Calculated properties

Compound  Symmetry  Case  Functional  Result  measured
Mn3FeP4  Pm  ε_biax = +1.5% in the (010) plane  PBE  lattice parameter a 5.249 Å; unit-cell edge length b 3.065 Å; length of lattice vector c 5.904 Å; ρ 6.024 g/cm3; mean nearest-neighbour distance 2.269 Å; d_min(Fe–first shell) 2.242 Å  -
In4PAs2Sb  P3m1  P3m1 chemical order, 20% hetero-pairs  r2SCAN  lattice parameter a 4.351 Å; length of lattice vector c 14.35 Å; ρ 5.378 g/cm3; mean nearest-neighbour distance 2.642 Å  -
cadmium(II) telluride  P6422  under uniaxial strain of -2% in the [0001] direction  PBEsol  lattice parameter a 4.574 Å; length of lattice vector c 10.08 Å; ρ 6.547 g/cm3; mean nearest-neighbour distance 2.838 Å; d_min(Te–first shell) 2.838 Å; longest center-to-vertex distance in the Te coordination polyhedron 2.838 Å  unstrained CdTe (phase not stated): density 5.87 g/cm³ (4 K)
LiCo2S2O2  Cm  +0.8% biaxial strain in the (001) plane  PBEsol  lattice parameter a 10.37 Å; unit-cell edge length b 6.109 Å; length of lattice vector c 6.322 Å; ρ 4.459 g/cm3; mean nearest-neighbour distance 1.970 Å; d_min(S–first shell) 2.176 Å  -
In2SeS  P-6m2  ε_biax = -0.75% in the (0001) plane  PBE+D3(BJ)  lattice parameter a 3.926 Å; length of lattice vector c 16.56 Å; ρ 5.117 g/cm3; mean nearest-neighbour distance 2.591 Å; d_min(S–first shell) 2.546 Å; longest center-to-vertex distance in the S coordination polyhedron 2.546 Å  -
Ba4CaZr5O15  Cmmm  under uniaxial strain of -2% in the [001] direction  PBE  lattice parameter a 5.985 Å; unit-cell edge length b 29.85 Å; length of lattice vector c 4.125 Å; ρ 5.793 g/cm3; mean nearest-neighbour distance 2.256 Å; d_min(Ba–first shell) 2.949 Å  -
In2TeS  Fmmm  +2% biaxial strain in the (010) plane  r2SCAN  lattice parameter a 7.125 Å; unit-cell edge length b 11.59 Å; length of lattice vector c 12.01 Å; ρ 5.216 g/cm3; mean nearest-neighbour distance 2.854 Å; d_min(Te–first shell) 2.829 Å  -
SnSi4CGe4  Cm  +1.6% biaxial strain in the (001) plane  r2SCAN  lattice parameter a 13.01 Å; unit-cell edge length b 3.855 Å; length of lattice vector c 9.369 Å; ρ 4.373 g/cm3; mean nearest-neighbour distance 2.252 Å; d_min(Sn–first shell) 2.259 Å  -
Al2PAs  R3m  ε_biax = +1% in the (0001) plane  PBEsol  lattice parameter a 3.983 Å; length of lattice vector c 19.21 Å; ρ 3.019 g/cm3; mean nearest-neighbour distance 2.401 Å; d_min(Al–first shell) 2.372 Å; longest center-to-vertex distance in the Al coordination polyhedron 2.458 Å  -
V3MnAu4O12  Cm  -  PBE+U  lattice parameter a 19.26 Å; unit-cell edge length b 3.708 Å; length of lattice vector c 8.285 Å; cell angle beta (conventional cell) 109.2 °  -
GeSiC2  Pmm2  -  PBEsol  lattice parameter a 2.558 Å; unit-cell edge length b 3.437 Å; ρ 4.455 g/cm3; mean nearest-neighbour distance 1.775 Å  -
ω-tungsten diboride  -  -  r2SCAN  lattice parameter a 3.013 Å; length of lattice vector c 13.98 Å; ρ 12.42 g/cm3; mean nearest-neighbour distance 1.937 Å  a = 2.983, c = 13.879 Å (diffraction); WB2 (phase not stated): density 13 g/cm³
Bi3Sb3Se2STe6  -  sheet  PBE  lattice parameter a 7.385 Å; mean nearest-neighbour distance 2.963 Å; separation of the outermost nuclei along the surface normal 7.379 Å; d_min(S–first shell) 2.717 Å; longest center-to-vertex distance in the S coordination polyhedron 2.717 Å  -
ZnCdW2O6  R3  at 10 GPa  PBEsol  lattice parameter a 4.866 Å; length of lattice vector c 16.08 Å; ρ 9.693 g/cm3; mean nearest-neighbour distance 2.005 Å; mean bond length between the W site and its 6 nearest neighbours 2.021 Å  -
Tm4Tb2Ni2Ga  Immm  -  PBE  lattice parameter a 9.168 Å; unit-cell edge length b 9.495 Å; length of lattice vector c 9.867 Å  -
Hf3TiN4  Cmmm  ε_biax = -1% in the (100) plane  r2SCAN  lattice parameter a 6.335 Å; unit-cell edge length b 8.827 Å; length of lattice vector c 3.127 Å; ρ 12.14 g/cm3; mean nearest-neighbour distance 2.204 Å; d_min(Hf–first shell) 2.207 Å  -
Ti3Mo5N8  Pmm2  -1.5% uniaxial strain along [001]  r2SCAN  lattice parameter a 2.873 Å; unit-cell edge length b 11.20 Å; length of lattice vector c 4.870 Å; ρ 7.789 g/cm3; mean nearest-neighbour distance 2.136 Å; d_min(Ti–first shell) 2.120 Å  -
Ag2CuIn  P4/mmm  at 16 GPa  PBEsol  lattice parameter a 3.845 Å; length of lattice vector c 3.996 Å; ρ 11.07 g/cm3; mean nearest-neighbour distance 2.719 Å; mean bond length between the In site and its 12 nearest neighbours 2.755 Å  -
Mn4CoNi3Ge4  Pm  -  PBE  lattice parameter a 5.940 Å; unit-cell edge length b 3.686 Å; length of lattice vector c 7.105 Å; cell angle beta (conventional cell) 90.30 °  -
Ni3Cu3Sn2  Pm  under uniaxial strain of -3% in the [100] direction  PBE  lattice parameter a 4.421 Å; unit-cell edge length b 4.357 Å; length of lattice vector c 5.656 Å; ρ 9.208 g/cm3; mean nearest-neighbour distance 2.565 Å; d_min(Cu–first shell) 2.538 Å  -
InAlS3  P63/mmc  at 6 GPa  PBE  lattice parameter a 3.891 Å; length of lattice vector c 15.06 Å; ρ 4.003 g/cm3; mean nearest-neighbour distance 2.386 Å; average distance from the S site to its first coordination shell 2.310 Å  -
EuPd2Si2  I4/mmm  -  PBEsol  lattice parameter a 4.163 Å; length of lattice vector c 9.950 Å; ρ 8.108 g/cm3; mean nearest-neighbour distance 2.569 Å  a = 4.16 Å (50 K)
monoclinic lanthanum orthotantalate  -  -  r2SCAN  lattice parameter a 7.674 Å; unit-cell edge length b 5.577 Å; length of lattice vector c 7.817 Å; ρ 7.774 g/cm3; mean nearest-neighbour distance 2.033 Å; cell angle beta (conventional cell) 101.3 °  a = 7.701, b = 5.561 Å (monoclinic P21/c, ceramic, powder XRD, on the paper's own axes)
Cd2SeTe  Cm  ε_biax = +1% in the (001) plane  PBEsol  lattice parameter a 23.31 Å; unit-cell edge length b 4.496 Å; length of lattice vector c 7.207 Å; ρ 5.689 g/cm3; mean nearest-neighbour distance 2.703 Å; d_min(Te–first shell) 2.788 Å  -